How well do first-principles methods describe KCaCO3F (P-6m2)?

Lattice constant a
- calculated, r²SCAN: 5.086 Å
- calculated, PBE: 5.16 Å
- calculated, PBEsol: 5.067 Å
- calculated, HSE06: 5.119 Å
- lab: 5.097 Å
- lab: 5.101 Å (295 K, diffraction)

Volume
- calculated, PBE: 14.83 Å³/atom
- calculated, CHGNet 0.3.0 (machine-learned potential): 14.79 Å³/atom
- calculated, r²SCAN+D3(BJ)-ATM: 14.08 Å³/atom
- calculated, PBE+D3(BJ): 14.36 Å³/atom
- calculated, PET-OMat-S (machine-learned potential): 14.85 Å³/atom
- calculated, r²SCAN: 14.23 Å³/atom
- calculated, r²SCAN+rVV10: 14 Å³/atom
- calculated, revPBE+D3(BJ): 14.69 Å³/atom
- calculated, HSE06: 14.46 Å³/atom
- calculated, vdW-DF-cx: 14.25 Å³/atom
- calculated, PET-MAD-S 1.6 (machine-learned potential): 14.23 Å³/atom
- calculated, SevenNet-l3i5 (machine-learned potential): 14.88 Å³/atom
- calculated, MACE-MPA-0 (machine-learned potential): 14.94 Å³/atom
- calculated, PBEsol: 14.17 Å³/atom
- lab: 14.32 Å³/atom (293 K, diffraction)
- lab: 14.34 Å³/atom (295 K, diffraction)

Lattice constant c
- calculated, PBE: 4.502 Å
- calculated, r²SCAN: 4.468 Å
- calculated, HSE06: 4.481 Å
- calculated, PBEsol: 4.432 Å
- lab: 4.455 Å (293 K, diffraction)